Simulation summary

Within HSE06@PBE, a (001) slab of neighborite (NaMgF3) (10.7 Å thick layer) is found to have an E_vac − E_VBM of 9.8 eV.

the ordered Ga0.5Al0.5N(11-20) surface [P3m1, trigonal] (7.9 Å thick layer) was studied in HSE06@PBE, where its E_vac − E_VBM equals 6.6 eV.

When the (10-10) surface of ZnO (P63mc) is measured, the ionisation energy is 7.82 eV ((10-10) face). A (10-10) slab of zincite (ZnO) (11.2 Å thick layer) was studied in PBEsol, where its E_vac − E_VBM equals 5.9 eV.

Within HSE06@PBE, the wurtzite AlP(11-20) surface (9.7 Å thick layer) is found to have an E_vac − E_VBM of 6.2 eV.

the A-type Sc2O3(0001) surface (11.1 Å thick layer) was studied in HSE06, where its E_vac − E_VBM equals 8.0 eV.

Within PBEsol, the Hf2PtNiGe2(11-20) surface [R3m, rhombohedral] (4.2 Å thick layer) is found to have an E_vac − E_VBM of 4.1 eV.

Within PBEsol, the Ba2PbAs2(100) surface [Cmc21, orthorhombic] (8.9 Å thick layer) is found to have an E_vac − E_VBM of 3.1 eV.

Within PBEsol, the MgGeN2(11-20) surface [P3m1, trigonal] (6.4 Å thick layer) is found to have an E_vac − E_VBM of 5.1 eV.